Computed values

CuZn₂As₂O₈ (space group P1̄), +0.75% biaxial strain in the (010) plane; GGA-PBEsol; maximum spin magnetic moment on a single atom 0.595 μB; E_strain 0.467 meV/atom; mean in-plane normal stress in the tension-positive convention 0.969 GPa
CeAgCuGe₂ (space group I4̄m2), +1% biaxial strain in the (001) plane; r²SCAN; maximum spin magnetic moment on a single atom 0.915 μB
InMnZrF₇ (space group Cmcm); r²SCAN; maximum spin magnetic moment on a single atom 4.640 μB
CsFeSe2 (space group Immm), spins alternating (001) planes; GGA-PBE; maximum spin magnetic moment on a single atom 2.445 μB; E − EFM (reference started ferromagnetic) 17.90 meV per Fe atom
CuCoF5 (space group Pnma); r²SCAN; maximum spin magnetic moment on a single atom 3.160 μB
CoSnS3 (space group R3c), spins ferromagnetic; GGA-PBE; maximum spin magnetic moment on a single atom 0.906 μB
CdSn₃Cu₂O₆ (space group P4mm); rev-vdW-DF2 (remark: doubtful); maximum spin magnetic moment on a single atom 0.109 μB
CuSeO₄ (space group Cmcm), +1.5% uniaxial strain along [100], other dimensions held; GGA-PBEsol; maximum spin magnetic moment on a single atom 0.631 μB; E_strain 1.071 meV/atom; uniaxial normal stress (compression negative) 2.373 GPa; vs experiment: unstrained CuSeO4 (Pnma): ordered moment = 0.9 μB (for Cu, 7.2 K)
Cr₂VAs₂I₂ (space group C2/m), +2.4% uniaxial strain along [001]; GGA-PBE; maximum spin magnetic moment on a single atom 3.708 μB
NiPO₄ (space group P3₁21); optB88-vdW; maximum spin magnetic moment on a single atom 1.889 μB
BiFe₂SbO₆ (space group Cm), +2% biaxial strain in the (100) plane; r²SCAN; maximum spin magnetic moment on a single atom 4.076 μB
cubic CaRuO3 (space group Pm-3m); GGA-PBE (remark: not the ground state; doubtful); maximum spin magnetic moment on a single atom 1.149 μB
Co₂GaO₃F (space group Pnma); PBE+U; maximum spin magnetic moment on a single atom 2.750 μB
murashkoite (FeP); r²SCAN; maximum spin magnetic moment on a single atom 1.080 μB; vs experiment: ordered moment = 0.46 μB (MnP-type orthorhombic, helimagnetic, for Fe, neutron diffraction)
Eu₃Zn₃Sb₄ (space group I4̄3d); PBE+U; maximum spin magnetic moment on a single atom 6.740 μB
Rb₂MnSe₂ (space group Ibam), +5.4% shear strain between [010] and [100]; PBEsol+U; maximum spin magnetic moment on a single atom 4.521 μB
MnI2 (space group C2/m), +0.8% uniaxial strain along [010]; GGA-PBE; maximum spin magnetic moment on a single atom 4.225 μB; vs experiment: unstrained MnI2 (CdI2 type, P-3m1): ordered moment = 4.6 μB (for Mn, helimagnetic phase)
Be₄EuZn₄Al₄ (space group C2/m); PBE+U; maximum spin magnetic moment on a single atom 6.690 μB
VS₂ (space group Pa3̄), -1% biaxial strain in the (001) plane; GGA-PBEsol; maximum spin magnetic moment on a single atom 1.400 μB; E_strain 2.617 meV/atom; mean in-plane normal stress in the tension-positive convention -2.539 GPa
CrGeTe₃, 2D slab; RPBE; maximum spin magnetic moment on a single atom 2.821 μB
Ag₆TiV₂F₁₈ (space group P1); PBE+U; maximum spin magnetic moment on a single atom 1.010 μB
AgCrS₂ (space group R3m); GGA-PBEsol; maximum spin magnetic moment on a single atom 2.831 μB; vs experiment: ordered moment = 2.66 μB (for Cr, 1.5 K, neutron powder diffraction)
HfTi₂VO₈ (space group Cm), +3% biaxial strain in the (001) plane, other dimensions held; GGA-PBE; maximum spin magnetic moment on a single atom 0.970 μB; mean in-plane normal stress in the tension-positive convention 9.285 GPa
CaFeOs₂C₄ (space group Cmcm); GGA-PBE; maximum spin magnetic moment on a single atom 0.000 μB